First-principles data

Within LDA, Ga2S2Te [R-3m] (remark: doubtful: it includes the strain energy of another functional's geometry) is found to have an E_form of -0.45 eV/atom. Within vdW-DF2, the (110) facet of Pt3Cu [No. 123] (t_film = 9.7 Å) is found to have a workfunction of 5.83 eV. ZrAuGa [No. 187] was studied in r2SCAN-L, where its electronic density of states near the Fermi level (within about 0.2 eV) equals 0.318 states/eV per atom. Sc4Cu5Ag [Amm2] was studied in r2SCAN, where its bulk modulus B equals 102 GPa. Within LDA, the (11-20) surface of Mg2Ag3In [P-3m1] (4.7 Å film) (remark: doubtful: it includes the strain energy of another functional's geometry) is found to have a surface energy of 0.93 J/m². Within HSE06, Ge3SiC [No. 12] is found to have an electronic density of states near the Fermi level (within about 0.4 eV) of 0.033 states/eV per atom. Within PBEsol, the (100) facet of ZrTa2Si2 [No. 127] (t_film = 10.3 Å) is found to have a workfunction of 4.42 eV. The neutral Ga_{C} defect in TiMo2GaC2 [No. 194] (48-atom simulation cell) was studied in r2SCAN+SOC, where its electronic density of states near the Fermi level (within about 0.4 eV) equals 0.400 states/eV per atom. NaMg2AlS4 [No. 121] was studied in HSE06, where its V/N equals 22.8 Å³/atom. Pt2GeBi [No. 57] was studied in HSE06 (remark: doubtful: it includes the strain energy of another functional's geometry), where its E_form equals -0.44 eV/atom. Mn substituting for Sn in Sr2SnO4 [P42/ncm] (1 in 4) was studied in PBEsol+U, where its theoretical width of the largest electronic gap close to EF equals 1.339 eV and its theoretical highest occupied to lowest unoccupied eigenvalue gap equals 1.339 eV. As measured, undoped Sr2SnO4 (Cmce) has an optical gap of 4.6 eV (roughly, at an unstated temperature, by optical absorption). MnFe2Pt2Ni [No. 123] was studied in r2SCAN+rVV10 (remark: not the ground state), where its electronic density of states near the Fermi level (within about 0.4 eV) equals 0.600 states/eV per atom, its electron spin polarization in an energy window around EF equals -53.36 % and its maximum spin magnetic moment on a single atom equals 3.871 Bohr magnetons.